WC predicts that orthorhombic lead zirconium titanium oxide (Pb₃ZrTi₂O₉) in Cmmm, orthorhombic (under an applied pressure of 6 GPa) has an average volume per atom of 12.5 A^3/atom. LAK predicts that BaLuLiTe3 in P21/m has a calculated energy gap of 1.36 eV. GGA-PBEsol gives Li2MoF6 in P312 (-0.5% biaxial strain in the (0001) plane) a density of states within about 0.2 eV of the Fermi energy of 0.860 states/eV per atom, a DOS spin polarization near EF of 100 %, a maximum spin magnetic moment on a single atom of 1.678 μ_B, an E_strained − E_unstrained of 0.366 meV/atom and a direction-averaged in-plane stress σip (positive for tension) of -0.456 GPa. MGGAC predicts that tetragonal Y-Ti-Pt compound YTiPt₆ in P4/mmm, tetragonal has a density of states within about 0.2 eV of the Fermi energy of 0.424 states/eV per atom. EV93 gives hexagonal GaP (+1.5% [1-100]/[0001] shear strain) an electron effective mass m* of 0.21 m₀. Experimentally, unstrained GaP (F-43m) has an electron mass of 0.254 m_e. r²SCAN+D3(BJ) predicts that C6H5ClN2 in P-1 (at 2 GPa) has an average volume per atom of 10.1 A^3/atom. Measurements on C6H5ClN2 (P-1) at ambient pressure find a volume of 12.61 Å³/atom (123 K, diffraction). r²SCAN gives trigonal Fe-Co compound Fe₂Co in P-3m1, trigonal a net spin moment of 2.45 μB per atom. MACE-MPA-0 (machine-learned potential) predicts that orthorhombic cobalt copper oxide (CoCu₂O₃) in Cmmm, orthorhombic (remark: not the ground state) has an average volume per atom of 10.3 A^3/atom. Experimentally, CoCu2O3 (Pmmn) has a volume of 9.98 Å³/atom (diffraction).